We ran PET-OMAD-S (machine-learned potential) on Nb2GaC (space group R3m) and found that its heat of formation is -0.59 eV per atom.
When the nickel gold antimonide Ni5Au2Sb (space group I4/mmm, tetragonal) is calculated with r2SCAN meta-GGA, the bulk modulus B_0 is 185 GPa.
We ran HISS on Si2H4O2SSe (space group Pc, monoclinic) and found that its electron effective mass m* is 1.15 mₑ.
We ran HSE06+D3(BJ) on C2H10N2O5 (space group P21212) (at 2 GPa) (remark: doubtful) and found that its directionally averaged hole effective mass (harmonic mean) is 4.255 mₑ.
When the strontium manganese zinc arsenide SrMnZnAs (space group P4/nmm, tetragonal) (lattice fixed to that of SrMnZnP) is calculated with HISS (remark: doubtful: a control may not isolate what it is meant to, or may not be quite as described), the near-Fermi-level density of states (DOS, window half-width ≈ 0.2 eV) is 0.353 states/eV per atom, the spin polarisation in the vicinity of the Fermi level is -30.28 % and the largest single-site spin moment (m_max) is 4.395 Bohr magnetons.
We ran DFT-LDA on the zinc nickel oxide Zn2NiO3 (space group P-3m1, trigonal) and found that its largest single-site spin moment (m_max) is 1.494 Bohr magnetons.
Measurements on LiGaS2 (Pna21) find a band gap of 4.15 eV. We ran r2SCAN meta-GGA on LiGaS2 (space group I-42d) and found that its calculated direct band gap is 3.565 eV.
We ran HSE06 hybrid DFT on Sn4PbTe5 (space group I4/m) (remark: doubtful: it includes the strain energy of another functional's geometry) and found that its heat of formation is -0.30 eV per atom.
When Ga4SiC4 (space group P63mc, hexagonal) (biaxial ε_∥ = +0.75%, (0001) plane) is calculated with HSE06 hybrid DFT, the calculated VBM–CBM gap is 1.70 eV.
We ran r2SCAN meta-GGA on a sheet of Ge3TeSeS4 (on the lattice of Sn3TeSeS4) and found that its mean nearest-neighbor separation is 2.480 Å, its thickness d from the bottommost to the topmost atom is 3.079 Å and its avg. NN distance at the Ge site (6 neighbors) is 2.582 Å.
We ran r2SCAN meta-GGA on intermetallic CaPd5AlGa (space group Cmmm, orthorhombic) and found that its near-Fermi-level density of states (DOS, window half-width ≈ 0.4 eV) is 0.322 states/eV per atom and its energy relative to the I4mm ordering is -0.592 meV atom⁻¹.
When Si6H22N2O6P2 (space group P21/c, monoclinic) is calculated with MACE-MPA-0+D3(BJ) (machine-learned potential) (remark: doubtful: it relaxed to a cell whose proportions differ from the given one's by over 8%), the bulk modulus B_0 is 13 GPa.
We ran r2SCAN meta-GGA on intermetallic Pd3In4 (space group R-3m, rhombohedral) and found that its ρ is 8.729 g/cm^3, its mean nearest-neighbor separation is 2.730 Å, its lattice parameter a is 4.177 Å, its c-axis length is 29.40 Å and its average distance from the In site to its first coordination shell is 2.833 Å.
When In4AlP2Sb3 (space group C2, monoclinic) is calculated with r2SCAN meta-GGA, the volume is 24.0 Å³ per atom.
We ran HSEsol on intermetallic NbPtAg3Pd (space group Pm, monoclinic) (ordered variant in Pm) and found that its calculated VBM–CBM gap is 0.00 eV.
When Bi2Se (space group P-3m1) (+0.75% shear strain between [11-20] and [1-100]) is calculated with HSE03, the calculated VBM–CBM gap is 0.00 eV.
When the cesium magnesium silicide Cs2MgSi (space group Cmcm, orthorhombic) is calculated with r2SCAN meta-GGA, the directionally averaged hole effective mass (harmonic mean) is 0.795 mₑ.
We ran SevenNet-l3i5 (machine-learned potential) on intermetallic Ti2CoAl3 (space group R-3m, rhombohedral) (remark: without LO-TO splitting) and found that its highest phonon wavenumber at q = 0 (without LO–TO splitting) is 595 cm-1.
When the sodium lead tantalum oxide NaPb4Ta3O12 (space group Im-3m, cubic) (lattice fixed to that of NaBa4Ta3O12) is calculated with MN12-SX, the calculated VBM–CBM gap is 3.65 eV.
We ran r2SCAN meta-GGA on Ca2RhO4 (space group I4/mmm) and found that its magnetization M is 0.15 Bohr magnetons per atom.
Experiment gives BaCrO4 (Pnma) a volume of 15.38 Å³/atom (diffraction). When barium chromate(VI) (BaCrO4) (space group I41/a, tetragonal) is calculated with r2SCAN meta-GGA, the volume is 15.7 Å³ per atom.
Experiment gives SO2 (Aea2) a volume of 18.45 Å³/atom (143 K, diffraction). We ran DFT-LDA on SO2 (space group Fm-3m) and found that its volume is 9.3 Å³ per atom.
We ran AM05 on the palladium germanide Pd2Ge (space group P63/mmc, hexagonal) and found that its near-Fermi-level density of states (DOS, window half-width ≈ 0.2 eV) is 0.503 states/eV per atom.
When intermetallic Ba2ZnBi2 (space group Cmc21, orthorhombic) is calculated with PET-OMat-S (machine-learned potential), the heat of formation is -0.69 eV per atom.
We ran DFT (PBEsol) on cubic double perovskite ScPb2TaO6 and found that its calculated direct band gap is 2.512 eV.
When Bi3SbSe2Te4 (space group Pm) (+2% biaxial strain in the (010) plane, other dimensions held) is calculated with rev-vdW-DF2, the strain-induced change in total energy is 5.407 meV atom⁻¹ and the average in-plane normal stress (+ tensile, − compressive) is 1.257 GPa.
We ran r2SCAN meta-GGA on YIn3Ge4O14 (space group R-3m, rhombohedral) and found that its heat of formation is -2.13 eV per atom.
We ran vdW-DF-cx on intermetallic FePd2Au (space group R-3m, rhombohedral) and found that its magnetization M is 0.90 Bohr magnetons per atom.
When the strontium iridium silicide SrIr2Si2 (space group I4/mmm, tetragonal) (+1.5% uniaxial deformation along [100]) is calculated with r2SCAN meta-GGA, the calculated VBM–CBM gap is 0.00 eV.
When InPd4NiSn2 (space group Amm2) is calculated with DFT (PBEsol), the volume is 16.2 Å³ per atom.
We ran r2SCAN meta-GGA on y-YPS and found that its heat of formation is -3.55 eV per atom.
When Ba2CN2H2 (space group P-3m1) is calculated with B1WC, the calculated direct band gap is 4.298 eV, the isotropic shear modulus μ (Hill approximation) is 11.61 GPa, the polycrystalline Young's modulus (Hill) is 31.91 GPa, the elastic stiffness c11 is 66.72 GPa, the elastic stiffness c12 is 27.95 GPa and the elastic stiffness c13 is 30.03 GPa.